Calculated properties

Pt7GeSi6 [P4/mmm] was studied in r²SCAN, where its density of states within about 0.4 eV of the Fermi energy equals 0.342 states/eV per atom. Cd5OTe4 [I-4m2] was studied in MACE-MPA-0 (machine-learned potential), where its elastic tensor component C44 equals 15.42 GPa, its ν (Hill average) equals 0.357, its isotropic aggregate VP equals 3.151 km s⁻¹, its isotropic aggregate VS equals 1.488 km s⁻¹ and its Debye temperature from elastic constants equals 158.1 K. CuAlSe2 [P63/mmc] was studied in MN15-L, where its lowest photon energy hν with α ≥ 10 μm⁻¹ equals 2.743 eV, its R(589 nm) equals 24.57 %, its real refractive index (589 nm) equals 2.965, its 589 nm extinction coefficient equals 0.037, its real refractive index (193 nm) equals 2.738 and its 193 nm extinction coefficient equals 1.829. Measurements on CuAlSe2 (chalcopyrite, I-42d) find a refractive index of 2.6. Within TASK, ZrTiO4 (zirconium titanate) [P-421m] ([001] axis strained uniaxially by +1%) is found to have a calculated smallest direct gap of 3.235 eV. Experimentally, unstrained ZrTiO4 (alloy, Pbcn) has a band gap of 3.65 eV (diffuse reflectance at room temperature). Within PBEsol, AlInO3 [R3c] (under biaxial strain of -3% in the (10-10) plane, other dimensions fixed) is found to have a minimum optical phonon frequency ω_min at the Γ point (imaginary modes negative) of 143.7 cm^-1, a one-third of the trace of the high-frequency dielectric tensor of 4.215 and a long-wavelength index of refraction (isotropic average) of 2.053. BaCrLi2O4 [I-42m] was studied in PBEsol (remark: without LO-TO splitting), where its highest Γ-point phonon frequency equals 712 cm^-1. Within LDA, Fe4GaOs2Sn [Amm2] is found to have a density of states within about 0.2 eV of the Fermi energy of 1.149 states/eV per atom, a spin polarization near the Fermi level of -21.99 % and a largest on-site spin moment of 2.033 μB. Within r²SCAN, Pd8SSe7 [P1] is found to have a maximum distance from Pd to its first-shell neighbors of 2.489 angstrom.